Simulation summary

compound	symmetry	system	expt.	functional	result
monoclinic WZnO4	-	strained +4.5% in shear between [100] and [010]	-	HSE06@PBE	calculated energy gap 4.69 eV
K2ZrO3	Pnma	-	-	DFT-PBEsol	effective mass of electrons 0.52 m0
Si2CGe	R3m	-1% biaxial strain in the (0001) plane	-	PET-OMat-S (machine-learned potential)	volume per atom 15.1 A^3/atom
γ′-Ni3Al	-	-	net moment = 0.0563 μB/atom (at a low temperature)	DFT (LDA)	net magnetization 0.00 Bohr magnetons per atom